BaZrF6 (P21/c): theory against experiment

Volume. Calculations give 14.19 Å³/atom with DFT (r2SCAN) and 13.85 Å³/atom with r2SCAN+rVV10. Measurements give 14.20 Å³/atom (diffraction).